Calculated properties

Formula  Symmetry  Case  experiment  Theory  Result
ScB12  I-42m  -  -  r2SCAN  B0 223 GPa
Cu4AlSi  Amm2  pair: Al Si  -  a learned potential  minimum MLIP antisite pair formation energy (cells relaxed with the MLIP, not with DFT) 0.04 eV; machine-learned potential energy difference, lowest competing ordering minus the given structure, in cells relaxed by that potential and not by DFT (smallest cells, or any size if clearly below that structure) -6 meV per atom
AgCuCdAlSe4  I-4  -  -  r2SCAN+rVV10  magnetic moment per atom 0.0 Bohr magnetons per atom
CuMoO4-III  P-1  -  -  r2SCAN+U  calculated band gap 1.9 eV
TiGe2  P6222  -  -  PBEsol  magnetic moment per atom 0.0 Bohr magnetons per atom
WMoO2(OH)2  P-1  -  -  r2SCAN+U  spin-phonon shift Δωs-ph at q = 0 70 cm^-1; lowest zone-center optical mode frequency found in either magnetic configuration 102 cm^-1
HgZnSi2As4  I-4  gap: own, wavelength: 1064, thickness: 500  -  r2SCAN  calculated absorption onset offset E_onset − Eg 0.09 eV; calculated Kane parameter Ep for the transition across the lowest direct bandgap 4.76 eV; real part of the complex refractive index at 1064 nm 3.61; Δn at 1064 nm 0.012
CuScTe2  P3m1  -  -  r2SCAN  shear modulus of elasticity 26 GPa; E 68 GPa
HgS  C2/c  -  HgS (red HgS, P3121): band gap = 2.1 eV  HSE06  calculated band gap 2.3 eV
Na4Li8Sn3Sb  I4/mmm  -  -  r2SCAN  magnetic moment per atom 0.0 Bohr magnetons per atom
KBaBiUO7  Imma  temperature: 900, bands: hse06, carriers: electrons, doping: 19  -  strained cells' levels (r2SCAN, without spin-orbit coupling)  electron DP constant 3.2 eV
Y2BC  C2/m  -  -  vdW-DF3-opt2  magnetic moment per atom 0.0 Bohr magnetons per atom
spinel MgGa2O4  -  -  -  HSE06  calculated direct band gap 5.14 eV
Ca3Mn2P4  C2/m  -  -  r2SCAN  shear modulus of elasticity 40 GPa; E 99 GPa
NbO2  Cmmm  -  NbO2 (I41/a): formation enthalpy = -796 kJ/mol (298 K, thermochemical tables)  r2SCAN+rVV10  formation enthalpy -2.8 eV atom⁻¹
Sc3C4  P4/mcc  -  -  r2SCAN  formation enthalpy -0.5 eV atom⁻¹
Mo2O3  R-3c  temperature: 300  -  Boltzmann equation in PET-OMat, on a structure that the potential relaxed and DFT didn't  off-diagonal fraction κOD/κL at 300 K (phonon Boltzmann transport, MLFF) 0.67 %; four-phonon scattering fraction for heat-carrying phonons at 300 K (BTE, MLIP) 2.2 %; phonon mean free path at 50% cumulative lattice thermal conductivity at 300 K (BTE, machine-learning potential) 177.9 nm; κ_lat (a axis, 300 K, MLIP-BTE) 34.00 W m⁻¹ K⁻¹; phononic thermal conductivity κph parallel to the crystallographic b axis at 300 K from the BTE with a machine learning potential (MLP) 34.00 W m⁻¹ K⁻¹; lattice thermal conductivity κL in the c direction at 300 K from the phonon BTE with a machine learning interatomic potential 34.41 W m⁻¹ K⁻¹
(10-12)-oriented LaWB4 surface  P6/mmm  -  -  r2SCAN  work function Φ 3.4 eV
InAlF4  Ima2  -  -  PBE0  magnetic moment per atom 0.0 Bohr magnetons per atom
Ga4V2O11  P21/c  -  -  r2SCAN  shear modulus of elasticity 28 GPa; E 73 GPa
Cu3Hg2Ga3Si4Te16  P-4  -  -  HSE06  calculated direct band gap 1.50 eV; calculated density 5.64 g/cc; E_hull (compound itself excluded from the hull) 29 meV per atom
Co4Al2O9  P-3c1  temperature: 300  -  HSE06  lattice part of the thermal conductivity parallel to c at 300 K (Boltzmann transport theory, HSE06 hybrid DFT) 55.63 W m⁻¹ K⁻¹
SeOF2  Pca21  -  -  r2SCAN+D4  magnetic moment per atom 0.0 Bohr magnetons per atom
Ti3Nb2CN4  P-3m1  -  -  r2SCAN  shear modulus of elasticity 194 GPa; E 481 GPa